Calculated properties

[DFT-r2SCAN] TaNbCrFe (F-43m): free-carrier plasma energy without interband screening = 3.58 eV, energy of the lowest plasmon mode = 11.32 eV, solar-weighted absorptance of an optically thick sample = 38 %, luminous transmittance T_lum for a 10 nm thin film = 11 %, mean imaginary part of the interband dielectric function from 800 to 2500 nm = 49
[DFT-r2SCAN] MgZr5P6 (C2/m): average QTAIM charge of Mg = 1.69 e, average QTAIM charge of Zr = 1.79 e, average QTAIM charge of P = -1.77 e
[r2SCAN+rVV10] rhombohedral NpIBrF (R3m): depth of the opposite-spin VBM below the overall VBM = 1.00 eV, CBM offset between the two spin channels = 0.72 eV
[r2SCAN+rVV10] K3Ag2Cl6 (I4/mmm): average QTAIM charge of K = 0.88 e, average QTAIM charge of Ag = 0.71 e, average QTAIM charge of Cl = -0.68 e
[DFT-r2SCAN] Y3MgAgAu2In2 (Amm2): N(E_F) = 0.49 per eV per atom
[r2SCAN+rVV10] triclinic TcCsH2Br8 (P-1): number of electrons in occupied 5p states per Cs atom = 6.0, cesium 5p band centre (filled states only, valence band top at zero) = -6.94 eV, number of electrons in occupied 4d states per Tc atom = 5.3, technetium 4d band centre (filled states only, valence band top at zero) = -2.86 eV, number of electrons in occupied 1s states per H atom = 0.6, hydrogen 1s band centre (filled states only, valence band top at zero) = -5.35 eV
[DFT-r2SCAN] hexagonal SnIrZr (P-62m): atomic volume = 19.3 Å³/atom; vs measured: volume = 18.88 Å³/atom (diffraction)
[DFT-HSE06] tetragonal AuAg (I4_1/amd): calculated E_g = 0.00 eV
[DFT-r2SCAN] trigonal DyCaNaF6 (P3): avg. Bader vol. (Na) = 8.4 Å³, avg. Bader vol. (Ca) = 10.9 Å³, avg. Bader vol. (Dy) = 12.2 Å³, avg. Bader vol. (F) = 12.8 Å³
[DFT-r2SCAN] trigonal VTa3C2As2 (P3m1): number of electrons in occupied 5d states per Ta atom = 4.0, centroid of the occupied Ta 5d PDOS (E_F = 0) = -4.21 eV, number of electrons in occupied 3d states per V atom = 3.9, centroid of the occupied V 3d PDOS (E_F = 0) = -2.86 eV, number of electrons in occupied 2p states per C atom = 3.3, centroid of the occupied C 2p PDOS (E_F = 0) = -5.12 eV
[DFT-r2SCAN] rhombohedral AmSb5O12 (R-3m): N_V (300 K) = 1.2e+21 per cm³, E(VB) − E(VB−1) in the spin channel of the valence-band maximum = 0.03 eV, depth of the opposite-spin valence-band top below the VBM = 1.42 eV
[r2SCAN+rVV10] Tl5USe5 (C2/m): effective mass of electrons = 3.20 m₀
[r2SCAN+rVV10] C5H13NO (P21/c): H–O nearest-neighbor distance = 0.99 Å, H–N nearest-neighbor distance = 1.02 Å, C–H nearest-neighbor distance = 1.09 Å
[r2SCAN+rVV10] K2TbPuTe4 (P2/m): hole effective mass m_h* at 4° from [100] = 0.31 m₀, effective mass of holes in the b direction = 1.0 m₀, effective mass of holes at 4° to the ab-plane normal = 3.1 m₀
[r2SCAN+rVV10] rhombohedral Ag4Rb3Br9 (R-3m): Ag-4d N(E_F) per eV per Ag atom = 0.30, Br-4p N(E_F) per eV per Br atom = 0.29
[DFT-r2SCAN] monoclinic GaPt6Sr2Ge (C2/m): calculated E_g = 0.00 eV
[r2SCAN+rVV10] monoclinic TiAs2Te6 (C2/m): R at λ = 450 nm = 61 %, R at λ = 550 nm = 51 %, R at λ = 633 nm = 48 %, R at λ = 650 nm = 50 %
[r2SCAN+rVV10] InGaTe3 (Cc): average QTAIM charge of In = 0.79 e, average QTAIM charge of Ga = 0.67 e, average QTAIM charge of Te = -0.49 e
[r2SCAN+rVV10] C26H22Br2N2O4 (P-1): atomic volume = 9.9 Å³/atom
[DFT-r2SCAN] xifengite (Fe5Si3): maximum sphere-projected spin moment = 2.45 Bohr magnetons, energy difference E_non-AM − E_AM between the most stable non-altermagnetic and altermagnetic orders = -225 meV per magnetic atom; vs measured: ordered moment = 1.55 μB (D8_8 (Mn5Si3 type), for Fe, 0 K, 6g site)
[DFT-r2SCAN] HfPtGa5 (P4/mmm): compression modulus = 116 GPa
[DFT-r2SCAN] Sc8CN3 (R-3m): absorption cross section per unit volume of a small sphere in water from 400 to 700 nm = 24 μm²/μm³, absorption cross section per unit volume of a small sphere in water from 700 to 1350 nm = 8.2 μm²/μm³
[DFT-r2SCAN] tetragonal Ir12Ru3Mn (P4/mmm): ΔE_f = -0.09 eV per atom
[r2SCAN+U+rVV10] orthorhombic FeCu2Cl6 (Ima2): average QTAIM charge of Cu = 0.82 e, average QTAIM charge of Fe = 1.62 e, average QTAIM charge of Cl = -0.54 e